With DFT (LDA), we obtain for monoclinic Hg3Te7Zn4 (space group Cm) (remark: doubtful: it includes the strain energy of another functional's geometry) a heat of formation of -0.15 eV per atom.

With DFT-r2SCAN, we obtain for monoclinic BiGaNa (space group C2/m) a density of states N(E) averaged over approximately E_F ± 0.2 eV of 0.073 states/eV per atom.

Calculations on LaPb2TaO6 (space group I4/m) with DFT-PBEsol yield a lowest Γ-point phonon frequency excluding acoustic modes (imaginary reported as negative) of -134.3 cm⁻¹.

With AM05, we obtain for CsAlS2 (space group C2/c) an electron band mass of 0.33 m₀.

Calculations on Sc2H2IBr3 (space group P3m1) with BEEF-vdW yield a calculated bandgap energy of 2.09 eV.

With SevenNet-l3i5 (machine-learned potential), we obtain for rhombohedral In2O6PdSn (space group R3) a lowest Γ-point phonon frequency excluding acoustic modes (imaginary reported as negative) of 109.8 cm⁻¹.

With DFT-PBEsol, we obtain for tetragonal Ag3CuS2 (space group I41/a) (+1.6% biaxial strain in the (001) plane) a median of the energy distribution of optical transitions of 3.359 eV, an E_strain of 0.742 meV/atom and an average in-plane stress (tensile positive) of 0.494 GPa.

With PBEsol+SOC, we obtain for cubic FeIr3 (space group Pm-3m) a density of states N(E) averaged over approximately E_F ± 0.4 eV of 1.094 states/eV per atom, a highest spin moment of any atom of 2.226 Bohr magnetons and a largest magnitude of the atomic orbital moment μ_L of 0.102 Bohr magnetons.

Calculations on triclinic AtCl2I (space group P-1) (at 1.5 GPa) with PET-MAD-S 1.6+D3(BJ) (machine-learned potential) yield an average volume per atom of 31.3 Å3/atom.

With DFT-r2SCAN, we obtain for hexagonal Cd3Ni2Zr (space group P6/mmm) (on the lattice of ZrNi2Zn3) a mean NN distance of 2.517 Å and an avg. NN distance at the Cd site (8 neighbors) of 2.460 Å.

Calculations on tetragonal CeOPPt (space group P4/nmm) with SCAN+rVV10 yield an average volume per atom of 15.9 Å3/atom.

With DD-RSH-CAM, we obtain for CaF2 (space group P63/mmc) a calculated bandgap energy of 11.72 eV. In experiments on CaF2 (Fm-3m), the band gap is 12.0 eV (298 K).

Calculations on tetragonal AgFePt2 (space group P4/mmm) with EAM (force field) yield a lowest Γ-point phonon frequency excluding acoustic modes (imaginary reported as negative) of 70.23 cm⁻¹.

Calculations on orthorhombic MoNi3 (space group Pmmn) (+2.4% biaxial strain in the (010) plane) with DFT-r2SCAN yield an average volume per atom of 11.9 Å3/atom. Measurements on unstrained MoNi3 (Pmmn) find a volume of 11.90 Å³/atom (diffraction).

With GW (G0W0@r2SCAN), we obtain for monoclinic Ba4Ge4MgSr3 (space group Pm) (on the lattice of Ba4Sr3MgSi4) a calculated bandgap energy of 0.44 eV.

With r2SCAN+D3(BJ), we obtain for trigonal ordered GaTe0.375Se0.625 (space group P3m1) (+3% biaxial strain in the (0001) plane) an average volume per atom of 27.8 Å3/atom.

Calculations on tetragonal Mn2NpSi2 (space group P4/mmm) with PET-OMat-S (machine-learned potential) yield an average volume per atom of 15.1 Å3/atom.

Calculations on orthorhombic ordered W0.5Mo0.5S2 (space group Cmm2) with optB88-vdW yield a heat of formation of -1.10 eV per atom.

Calculations on tetragonal Sb2SnZn (space group I-42d) with DFT-r2SCAN yield an average volume per atom of 31.5 Å3/atom.

With PET-OMat-S (machine-learned potential), we obtain for MnPd3Co3Pt (space group P4mm) a K_0 of 142 GPa.

Calculations on tetragonal MgMnSe2 (space group P-4m2) with PET-OMat-S (machine-learned potential) yield a K_0 of 46 GPa.

Calculations on orthorhombic Ag5Au3 (space group Amm2) with PET-OMat-S (machine-learned potential) yield a K_0 of 104 GPa.

With r2SCAN+D3(BJ), we obtain for monoclinic HgN3 (space group P21/c) an electron band mass of 1.59 m₀.

Calculations on rhombohedral InKO2 (space group R-3m) with DFT-r2SCAN yield a calculated bandgap energy of 2.81 eV.

With DFT (LDA), we obtain for tetragonal Br4Fe (space group I-42m) a magnetic moment per atom of 0.80 μB/atom.

With HLE16, we obtain for tetragonal BiCsSr (space group P4/nmm) a harmonic mean of the directional hole effective masses of 1.608 m₀ and a median of the energy distribution of optical transitions of 3.629 eV.

With DFT-HSE06, we obtain for CsCl-type BiTh a heat of formation of -0.71 eV per atom.

With SOGGA, we obtain for hexagonal WO3 (space group P6/mmm) (+2.25% shear strain between [1-100] and [0001]) (remark: doubtful) a harmonic mean of the directional hole effective masses of 1.852 m₀.

Calculations on monoclinic MoNbW5 (space group Cm) (-3% biaxial strain in the (001) plane) with DFT-r2SCAN yield a unit-cell parameter a of 7.574 Å, a lattice parameter b of 4.371 Å, a cell parameter along the c axis of 7.105 Å, a theoretical density of 16.74 g/cm^3, a mean NN distance of 2.690 Å and a minimum first-shell distance around Nb of 2.701 Å.

With DFT (LDA), we obtain for A15 SnV3 (remark: doubtful: it includes the strain energy of another functional's geometry) a heat of formation of -0.10 eV per atom. Experiment gives SnV3 (Pm-3n) a formation enthalpy of -66.9 kJ/mol (cubic, 298 K).

With DFT-HSE06, we obtain for hexagonal AuBiMg (space group P63/mmc) an average volume per atom of 23.0 Å3/atom.

With PET-OMat-S (machine-learned potential), we obtain for tetragonal CuNi2Sn (space group P4/mmm) an elastic modulus C44 of 75.11 GPa, a Poisson's ratio from the Hill-averaged bulk and shear moduli of 0.328, an isotropic aggregate V_P of 4.885 km/s, a transverse elastic wave velocity in the polycrystal of 2.470 km/s and a Debye temperature from elastic wave velocities of 347.6 K.